{"formula": "CdZnSSe", "sg": "P3m1", "case": "+2.4% biaxial strain in the (0001) plane, other dimensions held", "xc": "SevenNet-0 (machine-learned potential)", "remark": "without LO-TO splitting", "highest Γ-point phonon frequency [cm⁻¹]": 246}
{"formula": "ordered Cd0.2Hg0.4Zn0.4Te", "sg": "Imm2", "case": "+2.25% uniaxial strain along [100], other dimensions held", "xc": "PET-OMAD-S+D3(BJ) (machine-learned potential)", "remark": "without LO-TO splitting", "highest Γ-point phonon frequency [cm⁻¹]": 185}
{"formula": "FePt2Ni2", "sg": "Imm2", "xc": "EAM (force field)", "remark": "without LO-TO splitting", "highest Γ-point phonon frequency [cm⁻¹]": 266}
{"formula": "Al2MnO6Ti", "sg": "R3", "xc": "PET-OMat-S (machine-learned potential)", "remark": "without LO-TO splitting", "highest Γ-point phonon frequency [cm⁻¹]": 729}
{"formula": "C6In", "sg": "P6/mmm", "xc": "PET-OMat-S (machine-learned potential)", "remark": "without LO-TO splitting", "highest Γ-point phonon frequency [cm⁻¹]": 1546}
{"formula": "Cd2HgS2Se", "sg": "Imm2", "xc": "PBE", "remark": "without LO-TO splitting", "highest Γ-point phonon frequency [cm⁻¹]": 263}
{"formula": "Au2In", "sg": "I4/mmm", "xc": "r2SCAN", "remark": "without LO-TO splitting", "highest Γ-point phonon frequency [cm⁻¹]": 149}
{"formula": "BCSnV", "sg": "P3m1", "xc": "PET-OMat-S (machine-learned potential)", "remark": "without LO-TO splitting", "highest Γ-point phonon frequency [cm⁻¹]": 800}
{"formula": "ClCu", "sg": "P4/nmm", "experiment": "ClCu (F-43m): highest zone-centre phonon 173 cm⁻¹ (single crystal, 80 K, Raman)", "xc": "optB88-vdW", "remark": "without LO-TO splitting", "highest Γ-point phonon frequency [cm⁻¹]": 235}
{"formula": "CSSc2", "sg": "R3m", "xc": "PET-MAD-S 1.6 (machine-learned potential)", "remark": "without LO-TO splitting", "highest Γ-point phonon frequency [cm⁻¹]": 655}
{"formula": "anatase O2Ti", "sg": "I41/amd", "case": "+3% biaxial strain in the (001) plane", "experiment": "unstrained O2Ti (anatase, I41/amd): highest zone-centre phonon 639 cm⁻¹ (powder, Raman)", "xc": "PBEsol", "remark": "without LO-TO splitting", "highest Γ-point phonon frequency [cm⁻¹]": 556}
{"formula": "ordered CdS0.5Se0.25Te0.25", "sg": "P3m1", "xc": "PBE", "remark": "without LO-TO splitting", "highest Γ-point phonon frequency [cm⁻¹]": 271}
{"formula": "ordered InP0.75Sb0.25", "sg": "P3m1", "xc": "PET-OMat-S (machine-learned potential)", "remark": "without LO-TO splitting", "highest Γ-point phonon frequency [cm⁻¹]": 301}
{"formula": "wurtzite CdSe", "sg": "P63mc", "case": "+3% uniaxial strain along [11-20], other dimensions held", "xc": "Stillinger-Weber (force field)", "remark": "without LO-TO splitting", "highest Γ-point phonon frequency [cm⁻¹]": 254}
{"formula": "CaFe4MgO8", "sg": "R3m", "xc": "rigid-ion Morse (force field)", "remark": "without LO-TO splitting", "highest Γ-point phonon frequency [cm⁻¹]": 819}
{"formula": "ErNbO4", "sg": "I-4m2", "xc": "MACE-MPA-0 (machine-learned potential)", "remark": "without LO-TO splitting", "highest Γ-point phonon frequency [cm⁻¹]": 643}
{"formula": "cubic perovskite O3SrTi", "case": "on the lattice of BaTiO3", "experiment": "unstrained O3SrTi (cubic perovskite, Pm-3m): highest zone-centre phonon 546.1 cm⁻¹ (single crystal, 300 K, FTIR reflectivity)", "xc": "PBE", "remark": "without LO-TO splitting", "highest Γ-point phonon frequency [cm⁻¹]": 454}
{"formula": "wurtzite GaAs", "sg": "P63mc", "case": "on the lattice of AlAs", "experiment": "GaAs (P63mc): highest zone-centre phonon 267 cm⁻¹ (nanostructure, Raman scattering at room temperature)", "xc": "MACE-MPA-0 (machine-learned potential)", "remark": "without LO-TO splitting", "highest Γ-point phonon frequency [cm⁻¹]": 248}
{"formula": "ordered Sc0.4Al0.2Ga0.4N", "sg": "R3m", "xc": "PET-OMat-S (machine-learned potential)", "remark": "without LO-TO splitting", "highest Γ-point phonon frequency [cm⁻¹]": 700}
{"formula": "HfS4Sn", "sg": "P2/m", "case": "-1.5% biaxial strain in the (100) plane", "xc": "SevenNet-l3i5+D3(BJ) (machine-learned potential)", "remark": "without LO-TO splitting", "highest Γ-point phonon frequency [cm⁻¹]": 334}
{"formula": "ordered InP0.5As0.5", "sg": "P-4m2", "xc": "r2SCAN", "remark": "without LO-TO splitting", "highest Γ-point phonon frequency [cm⁻¹]": 297}
{"formula": "ordered Rb0.5K0.5HgF3", "sg": "P4/mmm", "xc": "SevenNet-l3i5 (machine-learned potential)", "remark": "without LO-TO splitting", "highest Γ-point phonon frequency [cm⁻¹]": 362}
{"formula": "Ca3SbN", "sg": "Pm-3m", "case": "+2% uniaxial strain along [110]", "xc": "PET-OMat-S (machine-learned potential)", "remark": "without LO-TO splitting", "highest Γ-point phonon frequency [cm⁻¹]": 319}
{"formula": "ordered Cd0.5Zn0.5Se0.5Te0.5", "sg": "R3m", "case": "-2.4% biaxial strain in the (10-10) plane", "xc": "LDA", "remark": "without LO-TO splitting", "highest Γ-point phonon frequency [cm⁻¹]": 201}
{"formula": "ordered Al0.6Ga0.4Sb0.6As0.4", "sg": "R3m", "xc": "PET-OMat-S (machine-learned potential)", "remark": "without LO-TO splitting", "highest Γ-point phonon frequency [cm⁻¹]": 350}
{"formula": "Hg2Th", "sg": "P63/mmc", "case": "-1.2% biaxial strain in the (10-10) plane", "xc": "PBEsol", "remark": "without LO-TO splitting", "highest Γ-point phonon frequency [cm⁻¹]": 137}
{"formula": "MoSe2", "case": "two-dimensional crystal", "xc": "PBEsol", "remark": "without LO-TO splitting", "highest Γ-point phonon frequency [cm⁻¹]": 355}
{"formula": "ordered Al2P0.5Sb0.5Bi", "sg": "P3m1", "xc": "r2SCAN", "remark": "without LO-TO splitting", "highest Γ-point phonon frequency [cm⁻¹]": 411}
{"formula": "MgInCH", "sg": "P4/mmm", "xc": "PBEsol", "remark": "without LO-TO splitting", "highest Γ-point phonon frequency [cm⁻¹]": 891}
{"formula": "CaO6Sc2Ti", "sg": "Imm2", "xc": "PBEsol", "remark": "without LO-TO splitting", "highest Γ-point phonon frequency [cm⁻¹]": 700}
{"formula": "tetragonal ClLaO", "xc": "r2SCAN", "remark": "without LO-TO splitting", "highest Γ-point phonon frequency [cm⁻¹]": 464}
{"formula": "CrN2V2W", "sg": "P4mm", "xc": "PET-OMat-S (machine-learned potential)", "remark": "without LO-TO splitting", "highest Γ-point phonon frequency [cm⁻¹]": 626}